{"formula": "InSnS3", "sg": "P-31m", "xc": "BEEF-vdW", "electron effective mass m* [m_0]": 0.19}
{"formula": "La₃YIn₄O₁₂", "sg": "Pm", "xc": "DFT (r2SCAN)", "hole conductivity effective mass (directional harmonic mean) [m_0]": 1.089, "highest zone-center phonon frequency of the computed cell [cm⁻¹]": 612.4, "formation energy referenced to the Pnma phases of LaInO₃ and YInO₃ [meV atom⁻¹]": 6.066}
{"formula": "ZnAl₂SeTe₃", "sg": "P1", "case": "uniaxial strain ∥ [001]: -0.75%", "xc": "DFT (r2SCAN)", "wavenumber of the lowest-lying optical phonon at the Brillouin zone centre (negative if imaginary) [cm⁻¹]": 66.09, "mean clamped-ion dielectric constant": 6.905, "direction-averaged n(0)": 2.628}
{"formula": "half-Heusler ZrRhBi", "xc": "DFT (r2SCAN)", "electron effective mass m* [m_0]": 1.53}
{"formula": "Ni₃Ga₂Al", "sg": "P4/mmm", "xc": "DFT-LDA", "enthalpy of formation [eV atom⁻¹]": -0.54}
{"formula": "ScInTe₂", "sg": "Cm", "xc": "DFT-LDA", "DOS within ~0.4 eV of EF [states/eV per atom]": 0.259}
{"formula": "Li2Nb2Se3Te", "sg": "P3m1", "xc": "DFT-LDA", "remark": "doubtful", "ε(0)": 17.2}
{"formula": "In3GaAlP5", "sg": "Cm", "case": "at 6 GPa", "xc": "DFT (PBEsol)", "ε(0)": 12.2}
{"formula": "ZrPtSe₂Te₂", "sg": "C2/m", "xc": "HSE12", "calculated band-gap energy [eV]": 0.00}
{"formula": "Ca₂HfZrO₆", "sg": "C2/m", "xc": "DFT (r2SCAN)", "volume per atom [Å³/atom]": 12.5}
{"formula": "Ga2B2AsPSb2", "sg": "C2", "xc": "PET-OMat-S+D3(BJ) (machine-learned potential)", "G_Hill [GPa]": 52.79, "E_Hill [GPa]": 131.1, "highest zone-center phonon frequency of the computed cell [cm⁻¹]": 637.8, "formation energy referenced to the I212121 phases of GaBPSb and GaBAsSb [meV atom⁻¹]": -3.309, "VRH Poisson's ratio": 0.242, "empirically predicted hardness HV [GPa]": 7.972}
{"formula": "BaO₂", "sg": "I4₁/amd", "xc": "MACE-MPA-0 (machine-learned potential)", "volume per atom [Å³/atom]": 30.3, "measured": "BaO2 (I4/mmm): volume = 16.52 Å³/atom (diffraction)"}
{"formula": "Ta₂WVP₄", "sg": "P6̄m2", "xc": "SevenNet-l3i5 (machine-learned potential)", "volume per atom [Å³/atom]": 15.2}
{"formula": "Ga2AlSb3", "sg": "P3m1", "xc": "DFT (PBEsol)", "volume per atom [Å³/atom]": 28.7}
{"formula": "Ga₅N₂As₃", "sg": "R3m", "case": "external pressure of 9 GPa", "xc": "DFT (PBEsol)", "volume per atom [Å³/atom]": 16.4}
{"formula": "roquesite (CuInS₂)", "case": "biaxially strained by -3% in the (100) plane", "xc": "PET-MAD-S 1.6 (machine-learned potential)", "volume per atom [Å³/atom]": 20.8, "measured": "unstrained CuInS2 (I-42d): volume = 21.22 Å³/atom (diffraction)"}